MnPt2 [I41/amd] by DFT-r2SCAN => maximum local magnetic moment 4.06 μB, magnetization 0.00 T, abs(P(EF)) 0.00 %, ferromagnetic stabilization energy relative to the lowest competing magnetic order -94 meV per magnetic atom
GaV3O8 [Cm] by r2SCAN+U (remark: the magnetic order is undecided) => maximum local magnetic moment 0.86 μB, magnetization 0.17 T, ferromagnetic stabilization energy relative to the lowest competing magnetic order 1 meV per magnetic atom
Heusler Co2HfGa by DFT-r2SCAN => maximum local magnetic moment 1.21 μB, magnetization 0.00 T, abs(P(EF)) 0.00 %, ferromagnetic stabilization energy relative to the lowest competing magnetic order -54 meV per magnetic atom [experiment: saturation moment per atom 0.15 μB]
Tl2MnGeTe4 [I-42m, no. 121] by r2SCAN+rVV10 => maximum local magnetic moment 4.37 μB, magnetization 0.00 T, ferromagnetic stabilization energy relative to the lowest competing magnetic order -22 meV per magnetic atom
FePdF6 [R-3, no. 148] by r2SCAN+U (remark: the magnetic order is undecided) => maximum local magnetic moment 3.99 μB, magnetization 0.46 T
ThMn2Ge2 [I4/mmm] by DFT-r2SCAN => maximum local magnetic moment 3.61 μB, magnetization 0.00 T, abs(P(EF)) 0.00 %, ferromagnetic stabilization energy relative to the lowest competing magnetic order -134 meV per magnetic atom [experiment: ThMn2Ge2 (phase not stated): ordered moment 1.8 μB (for Mn, 80 K, approximate, common to the compound series, neutron diffraction)]
UZr2N3 [P-3m1] by DFT-r2SCAN (remark: the magnetic order is undecided) => maximum local magnetic moment 1.58 μB, magnetization 0.30 T, abs(P(EF)) 12 %, ferromagnetic stabilization energy relative to the lowest competing magnetic order 1 meV per magnetic atom
Ta2Be3 [P-3m1, no. 164] by DFT-r2SCAN (remark: the magnetic order is undecided) => maximum local magnetic moment 0.16 μB, magnetization 0.05 T, abs(P(EF)) 15 %, ferromagnetic stabilization energy relative to the lowest competing magnetic order 0.0 meV per magnetic atom
LiCeZnAs2 [P3m1] by r2SCAN+rVV10 (remark: the magnetic order is undecided) => maximum local magnetic moment 1.01 μB, magnetization 0.00 T, ferromagnetic stabilization energy relative to the lowest competing magnetic order -1 meV per magnetic atom
Na32Mn7TiO32 [P1, no. 1] by r2SCAN+U (remark: the magnetic order is undecided) => maximum local magnetic moment 2.38 μB, magnetization 0.25 T, ferromagnetic stabilization energy relative to the lowest competing magnetic order 0.0 meV per magnetic atom
Y8FeNi7Bi8 [F-43m] by DFT-r2SCAN (remark: the magnetic order is undecided) => maximum local magnetic moment 2.21 μB, magnetization 0.04 T, abs(P(EF)) 65 %, ferromagnetic stabilization energy relative to the lowest competing magnetic order -1 meV per magnetic atom
Li16Mn7VTe8O48 [R3, no. 146] by r2SCAN+U => maximum local magnetic moment 2.64 μB, magnetization 0.34 T, ferromagnetic stabilization energy relative to the lowest competing magnetic order 2 meV per magnetic atom
ZnMnS2 [P3m1, no. 156] by r2SCAN+rVV10 => maximum local magnetic moment 4.09 μB, magnetization 0.00 T, ferromagnetic stabilization energy relative to the lowest competing magnetic order -139 meV per magnetic atom
MgZnNiTi3O9 [P3, no. 143] by r2SCAN+U (remark: the magnetic order is undecided) => maximum local magnetic moment 1.69 μB, magnetization 0.00 T, ferromagnetic stabilization energy relative to the lowest competing magnetic order 0.0 meV per magnetic atom
Nb4VZnSb2 [I4/mcm, no. 140] by DFT-r2SCAN => maximum local magnetic moment 1.53 μB, magnetization 0.00 T, abs(P(EF)) 0.00 %, ferromagnetic stabilization energy relative to the lowest competing magnetic order -74 meV per magnetic atom
Gd3Al2 [P42/mnm, no. 136] by DFT-r2SCAN => maximum local magnetic moment 7.75 μB, magnetization 2.17 T, abs(P(EF)) 29 %, ferromagnetic stabilization energy relative to the lowest competing magnetic order 52 meV per magnetic atom [experiment: Gd3Al2 (phase not stated): saturation moment per atom 4.29 μB (polycrystal)]
Ba16HgMn7I48 [P-1] by r2SCAN+U+rVV10 (remark: the magnetic order is undecided) => maximum local magnetic moment 4.61 μB, magnetization 0.02 T, ferromagnetic stabilization energy relative to the lowest competing magnetic order -1 meV per magnetic atom
Gd2SeBr2 [R-3m, no. 166] by r2SCAN+D4 => maximum local magnetic moment 7.07 μB, magnetization 0.00 T, abs(P(EF)) 0.00 %, ferromagnetic stabilization energy relative to the lowest competing magnetic order -44 meV per magnetic atom
SrCa3Ni4(SO4)8 [C2, no. 5] by r2SCAN+U => maximum local magnetic moment 1.74 μB, magnetization 0.00 T, ferromagnetic stabilization energy relative to the lowest competing magnetic order -2 meV per magnetic atom
Fe5Pt4 [I4/mmm] by DFT-r2SCAN => maximum local magnetic moment 3.30 μB, magnetization 1.62 T, abs(P(EF)) 55 %, ferromagnetic stabilization energy relative to the lowest competing magnetic order 10 meV per magnetic atom
corundum-type chromium sesquioxide by DFT-r2SCAN => maximum local magnetic moment 2.35 μB, magnetization 0.00 T, ferromagnetic stabilization energy relative to the lowest competing magnetic order -72 meV per magnetic atom [experiment: ordered moment 2.8 μB (for Cr, 4.2 K)]
Mn2RhSe4 [C2/m, no. 12] by DFT-r2SCAN => maximum local magnetic moment 3.91 μB, magnetization 0.00 T, abs(P(EF)) 0.00 %, ferromagnetic stabilization energy relative to the lowest competing magnetic order -72 meV per magnetic atom
Ba2AlSi [Amm2, no. 38] by DFT-r2SCAN (remark: the magnetic order is undecided) => maximum local magnetic moment 0.11 μB, magnetization 0.06 T, abs(P(EF)) 16 %
AgMnP2S6 [C2] by r2SCAN+rVV10 => maximum local magnetic moment 3.85 μB, magnetization 0.00 T, ferromagnetic stabilization energy relative to the lowest competing magnetic order -3 meV per magnetic atom
GdCd2Sn [P4/mmm] by DFT-r2SCAN => maximum local magnetic moment 7.21 μB, magnetization 0.00 T, abs(P(EF)) 0.00 %, ferromagnetic stabilization energy relative to the lowest competing magnetic order -29 meV per magnetic atom
AuSc16Mo7O48 [Fmmm, no. 69] by DFT-r2SCAN (remark: the magnetic order is undecided) => maximum local magnetic moment 0.06 μB, magnetization 0.00 T, abs(P(EF)) 30 %
Re5Co2 [R-3m, no. 166] by DFT-r2SCAN => maximum local magnetic moment 1.88 μB, magnetization 0.54 T, abs(P(EF)) 5 %, ferromagnetic stabilization energy relative to the lowest competing magnetic order 5 meV per magnetic atom
ZrVAl [Amm2, no. 38] by DFT-r2SCAN => maximum local magnetic moment 2.05 μB, magnetization 0.00 T, abs(P(EF)) 0.00 %
IrAl31Sb8As24 [R3m, no. 160] by r2SCAN+rVV10 => maximum local magnetic moment 0.63 μB, magnetization 0.00 T, ferromagnetic stabilization energy relative to the lowest competing magnetic order -14 meV per magnetic atom
Zn16CrW7O32 [C2, no. 5] by r2SCAN+U (remark: the magnetic order is undecided) => maximum local magnetic moment 1.60 μB, magnetization 0.01 T, abs(P(EF)) 18 %, ferromagnetic stabilization energy relative to the lowest competing magnetic order 1 meV per magnetic atom
ScTi16Fe15 [Fm-3m, no. 225] by DFT-r2SCAN => maximum local magnetic moment 1.96 μB, magnetization 0.13 T, abs(P(EF)) 14 %
SrMg4Fe3P16O48 [P-1, no. 2] by r2SCAN+U (remark: the magnetic order is undecided) => maximum local magnetic moment 3.51 μB, magnetization 0.05 T, ferromagnetic stabilization energy relative to the lowest competing magnetic order -1 meV per magnetic atom